{"compound": "A15 V3Ir", "space_group": "Pm-3n", "system": "+3% uniaxial strain along [001], other dimensions held", "method": "PBEsol", "lowest q = 0 optical phonon frequency ν_opt (minus sign if imaginary) [1/cm]": 128.2}
{"compound": "Ga", "space_group": "R-3m", "system": "at 3 GPa", "method": "r²SCAN", "mean atomic volume [Å3/atom]": 21, "expt.": "Ga (Cmcm) at ambient pressure: volume 18.63 Å³/atom (220 K, diffraction)"}
{"compound": "SrNi2Ge", "space_group": "P63/mmc", "method": "LAK", "remark": "doubtful: it includes the strain energy of another functional's geometry", "ΔH_f [eV atom⁻¹]": -0.3}
{"compound": "Na2Mg2PSb", "space_group": "P4mm", "method": "TASK", "remark": "doubtful", "hole effective mass (harmonic mean over directions) [m_e]": 0.570}